Simulation summary

GGA-PBE predicts that WMoS2Se2 in P3m1 has a calculated lowest direct band-gap energy E_dir of 1.168 eV. As measured, WMoS2Se2 (alloy, P63/mmc) has an optical gap of 1.74 eV (nanostructure, UV-Vis absorbance).
DFT-LDA predicts that Ga5AlP3As3 in Cm (uniaxial strain ∥ [100]: +2%) has a calculated lowest direct band-gap energy E_dir of 0.792 eV.
GW (G0W0 from LDA) gives CuAu-ordered GaAs0.5P0.5 a calculated lowest direct band-gap energy E_dir of 1.603 eV. Experimentally, GaAs0.5P0.5 (alloy, F-43m) has a smallest direct gap of 2.04 eV (polycrystal, 1e+17 carriers per cm³, 300 K, electroreflectance).
GW (G0W0 from PBE) predicts that orthorhombic perovskite barium metatitanate (-3% isotropic strain within the (001) plane) has a calculated lowest direct band-gap energy E_dir of 4.294 eV. Measurements on unstrained BaTiO3 (tetragonal, P4mm) find a smallest direct gap of 3.13 eV (single crystal, 298 K, from k^2 extrapolation, optical absorption edge).
GW (G0W0 from PBE) gives B1 magnesium monoxide a calculated lowest direct band-gap energy E_dir of 6.897 eV. As measured, MgO (Fm-3m) has a band gap of 7.8 eV (magnesia).
PBE+SOC gives BaPbZr2O6 in Pmm2 (+3% isotropic strain within the (001) plane) a calculated lowest direct band-gap energy E_dir of 3.159 eV.
PBEsol+D3(BJ) predicts that epsilon-InSe in P-6m2 has a calculated lowest direct band-gap energy E_dir of 0.259 eV. As measured, it has a band gap of 1.31 eV (4 K, near-band-edge photoluminescence peak).
HSE06@PBE gives Cd3AlGaSnO8 in Cm (-2% isotropic strain within the (010) plane) a calculated lowest direct band-gap energy E_dir of 2.252 eV.
SCAN predicts that InAl5N6 in P3m1 (pressure: 20 GPa) has a calculated lowest direct band-gap energy E_dir of 1.916 eV.
r²SCAN predicts that forsterite (Mg2SiO4) in Pnma (-0.8% uniaxial strain along [100]) has a calculated lowest direct band-gap energy E_dir of 5.681 eV. Experiment gives unstrained Mg2SiO4 (forsterite, Pnma) a band gap of 8.7 eV (300 K, normal-incidence specular reflectance).
rev-vdW-DF2 predicts that gallium monosulfide (GaS) in R-3m (uniaxial strain ∥ [1-100]: -3%) has a calculated lowest direct band-gap energy E_dir of 1.557 eV. Experiment gives GaS (3-layer polytype, R-3m) a band gap of 2.55 eV (film, room-temperature photoluminescence).
DFT-LDA gives ordered Mg0.75Zn0.25O in Pm-3m a calculated lowest direct band-gap energy E_dir of 3.358 eV.
PBE0 predicts that lithium aluminum disulfide (LiAlS2) in P3m1 has a calculated lowest direct band-gap energy E_dir of 3.256 eV.
HSE06@PBE gives PtPdF8 in C2 (-0.5% uniaxial strain along [100]) a calculated lowest direct band-gap energy E_dir of 2.447 eV.
GGA-PBE predicts that SrCaTi2O6 in Fm-3m has a calculated lowest direct band-gap energy E_dir of 1.938 eV.
PBE0@PBE predicts that Ga2Al5As7 in C2 has a calculated lowest direct band-gap energy E_dir of 2.910 eV.